Simulation summary

1. CaGeO3 (space group I41/a): r2SCAN per-axis rms displacement of Ca atoms from equilibrium at 0 K 0.046 angstrom, per-axis rms displacement of Ge atoms from equilibrium at 0 K 0.034 angstrom, per-axis rms displacement of O atoms from equilibrium at 0 K 0.054 angstrom
2. Y-Pd compound Y₃Pd (space group Pnma): r2SCAN highest lattice vibrational frequency 168 cm⁻¹, arithmetic mean of the phonon frequencies 108 cm⁻¹, first-moment Debye temperature 208 K, widest phononic band gap 0 cm⁻¹, phonon zero-point energy E_ZP 20.1 meV atom⁻¹, specific heat at constant volume at 298 K 0.261 J g⁻¹ K⁻¹; vs measured: Debye temperature = 194 K (polycrystal, calorimetric, T³ term of low-temperature heat capacity)
3. K2Sc2SnS6 (space group C2/m): r2SCAN+rVV10 specific heat at constant volume at 298 K 0.525 J g⁻¹ K⁻¹
4. ZrNCl (space group R-3m), at 600 K: r2SCAN+rVV10 median free path of the heat carriers 18 nm, median group velocity of heat-carrying phonons 3.4 km s⁻¹, median lifetime of heat-carrying phonons 5.0 ps